Simulation summary

Mg2Zn2SnGeO8 (C2/m)
functional: TASK
calculated VBM–CBM gap: 3.89 eV

BeZn2Se3 (Imm2), on the lattice of BeZn2S3
functional: HISS+SOC
calculated VBM–CBM gap: 3.43 eV

boron monoselenide (#166), (0001)-plane biaxial strain: -2%
functional: r²SCAN+D3(BJ)
calculated VBM–CBM gap: 2.28 eV

stannous chloride (#12), (100)-plane biaxial strain: +1.2%
functional: optB86b-vdW
calculated VBM–CBM gap: 1.96 eV
measured: unstrained SnCl2 (Pnma): band gap = 3.9 eV

perovskite KZnF3 (Pm-3m), at 20 GPa
functional: r2SCAN
calculated VBM–CBM gap: 5.12 eV

Bi$_4$Te$_4$SeS (#10)
functional: HSE06+D3(BJ)
calculated VBM–CBM gap: 0.44 eV

zirconium(IV) nitride (#166)
functional: DD-RSH-CAM
calculated VBM–CBM gap: 1.91 eV
measured: Zr3N4 (cubic Th3P4 type, I-43d): band gap = 1.6 eV (direct; spectroscopy combined with theory, soft X-ray spectroscopy)

Ti$_2$Cr (#63), +2.4% [010] uniaxial strain, lateral dimensions fixed
functional: PBEsol
calculated VBM–CBM gap: 0.00 eV

SrCaN$_4$ (#5), -1% strain applied along the [010] axis
functional: HSE06
calculated VBM–CBM gap: 0.00 eV

Sn$_3$Si$_4$Ge$_2$C$_3$ (#8)
functional: PBEsol
calculated VBM–CBM gap: 0.00 eV

AgScO2 (P63/mmc)
functional: WC
calculated VBM–CBM gap: 2.16 eV
measured: AgScO2 (R-3m): optical gap = 3.8 eV (powder, diffuse reflectance)

AlInNb$_2$O$_8$ (#8)
functional: HSE06
calculated VBM–CBM gap: 4.81 eV

BaCaCu (#107)
functional: HISS+SOC
calculated VBM–CBM gap: 0.00 eV

L21 FeCo$_2$Ge
functional: rMGGAC
calculated VBM–CBM gap: 0.00 eV

NiAgIn$_4$ (#123), at a pressure of 1.5 GPa
functional: LDA
calculated VBM–CBM gap: 0.00 eV

wolframite indium tantalate, [100]–[010] shear strain: +2.25%
functional: HSE06
calculated VBM–CBM gap: 5.30 eV

Cd$_4$S$_3$O (#8)
functional: LDA
remark: doubtful: the gap is so narrow that the bands may be crossed or inverted
calculated VBM–CBM gap: 0.09 eV

NiAgCu2 (I-4m2)
functional: HISS
calculated VBM–CBM gap: 0.00 eV

sulfur trioxide (#14), (010)-plane biaxial strain: +1%
functional: GW (G0W0@HSE06)
calculated VBM–CBM gap: 9.71 eV

Sc$_6$O (#162), -4.5% [0001] uniaxial strain, lateral dimensions fixed
functional: HSE06
calculated VBM–CBM gap: 0.00 eV

Ga4AlBN6 (R3), at 6 GPa
functional: DD-PBE0+SOC
calculated VBM–CBM gap: 4.56 eV

KAuS$_3$ (#15)
functional: HSEsol
calculated VBM–CBM gap: 2.70 eV

CsKGe$_2$F$_6$ (#6)
functional: LDA
calculated VBM–CBM gap: 3.60 eV

Ca$_3$S$_2$BrCl (#8)
functional: HSE06
calculated VBM–CBM gap: 4.27 eV

Mg$_2$CdO$_3$ (#164), +1.6% (10$\bar{1}$0) biaxial strain, out-of-plane dimension fixed
functional: HSE06
calculated VBM–CBM gap: 3.24 eV

Pb$_5$S$_2$Se$_3$ (#139), (001)-plane biaxial strain: +3%
functional: WC
calculated VBM–CBM gap: 0.39 eV

AgNiP (I4/mmm)
functional: PBEsol+DMFT
calculated VBM–CBM gap: 0.00 eV

Ca2Co2O5 (Ima2)
functional: HSE06
remark: not the ground state
calculated VBM–CBM gap: 0.00 eV

Ba$_4$SbICl$_4$ (#8), +1% strain applied along the [010] axis
functional: TPSSh
calculated VBM–CBM gap: 2.33 eV

Sc$_3$In$_3$Al$_2$N$_8$ (#10), -1% strain applied along the [010] axis
functional: HSE06
calculated VBM–CBM gap: 3.15 eV

BaSrSnTe$_3$ (#12)
functional: HSE06
calculated VBM–CBM gap: 1.92 eV

La2GaSi3 (Pmm2), on the lattice of Sr2GaSi3
functional: HISS+SOC
calculated VBM–CBM gap: 0.00 eV